Simulation summary

GaAl₅PSb₃As₂ [Pm] by PBE → volume 26.2 Å³ per atom
Re₃MoO₁₂ [P4/mmm] by PBEsol → volume 13.2 Å³ per atom
Cu₃Sn [P6₃/mmc] by PBE → volume 14.7 Å³ per atom [expt.: Cu3Sn (Cmcm): volume 14.28 Å³/atom (293 K, diffraction)]
SnGeTi₂O₈ [P3] by rigid-ion Morse (force field) → volume 23.4 Å³ per atom
rocksalt zirconium(III) nitride by PET-MAD-S 1.6 (machine-learned potential) → volume 12.2 Å³ per atom [expt.: volume 11.99 Å³/atom (diffraction)]
alpha-nickel sulphide [P6₃/mmc] by PBEsol → volume 12.7 Å³ per atom [expt.: volume 13.71 Å³/atom (300 K, diffraction)]
LaPtGe [I4₁md] by PET-OMat-S (machine-learned potential) → volume 23.4 Å³ per atom
GaAlInP₃ [P3m1] by SevenNet-l3i5 (machine-learned potential) → volume 22.5 Å³ per atom